Calculated properties

Calculations on 1T'-TaTe2 (C2/m) (at 6 GPa) with rev-vdW-DF2 yield a density of states within about 0.2 eV of the Fermi energy of 0.360 states/eV per atom.
With WC, we obtain for ZnMo₂O₄ (Fd3̄m) (+0.75% uniaxial strain along [110]) a density of states within about 0.4 eV of the Fermi energy of 0.508 states/eV per atom.
Calculations on α-PbO2-type SnO₂ (+2.4% uniaxial strain along [001]) with DFT-LDA yield a theoretical Eg of 1.12 eV. Experiment gives SnO2 (Pbcn) a band gap of 3.74 eV (film, optical transmission).
Calculations on B₇N₃P₃As (Imm2) with PET-OMAD-S+D3(BJ) (machine-learned potential) yield a volume per atom of 9.1 A^3/atom.